DFT results

zircon terbium vanadate was studied in DFT-LDA, where its compression modulus equals 155 GPa. Experiment gives it a bulk modulus of 122 GPa (zircon, powder, 300 K, high-pressure synchrotron XRD).
rock-salt rubidium bromide was studied in vdW-DF2, where its compression modulus equals 14 GPa. Experiment gives it a bulk modulus of 16 GPa (4.2 K).
Within optB86b-vdW, rutile germanium oxide [P4$_2$/mnm] is found to have a compression modulus of 222 GPa. Measurements on GeO2 (P42/mnm) find a bulk modulus of 250 GPa (rutile type).
Within revPBE, Reuss's bound, as under hydrostatic pressure, holmium orthophosphate [I4$_1$/amd] is found to have a compression modulus of 118 GPa. Measurements on it find a bulk modulus of 152 GPa (zircon, single crystal, 300 K, high-pressure single-crystal XRD).
lanthanum hexaboride [Pm$\bar{3}$m] was studied in LAK, where its compression modulus equals 178 GPa. In experiments on it, the bulk modulus is 164 GPa (CaB6 type).
Within rVV10, galenobismutite (Bi$_2$PbS$_4$) is found to have a compression modulus of 47 GPa. When it is measured, the bulk modulus is 43.9 GPa (galenobismutite, single crystal, single-crystal X-ray diffraction).
tricobalt tetraoxide [Fd$\bar{3}$m] was studied in revPBE, where its compression modulus equals 192 GPa. Experimentally, it has a bulk modulus of 190.5 GPa (polycrystal, 295 K, resonant ultrasound spectroscopy).
nickel(II) orthosilicate [Fd$\bar{3}$m] was studied in DFT (PBE), where its compression modulus equals 198 GPa. As measured, it has a bulk modulus of 227 GPa (spinel, isothermal, K' fixed at 4).
chalcopyrite-type zinc silicon phosphide was studied in SCAN, where its compression modulus equals 96 GPa. Experiment gives ZnSiP2 (I-42d) a bulk modulus of 97.5 GPa (powder).
Within vdW-DF-cx, triclinic copper(II) tungstate is found to have a compression modulus of 114 GPa. In experiments on it, the bulk modulus is 139 GPa (triclinic cuproscheelite, high-pressure powder x-ray diffraction).
rock-salt barium sulphide was studied in SCAN, where its compression modulus equals 45 GPa. When BaS (Fm-3m) is measured, the bulk modulus is 55.1 GPa (diamond-anvil powder XRD).
chalcopyrite cadmium germanium arsenide [I$\bar{4}$2d] was studied in revTPSS, where its compression modulus equals 55 GPa. In the lab, CdGeAs2 (I-42d) shows a bulk modulus of 70 GPa.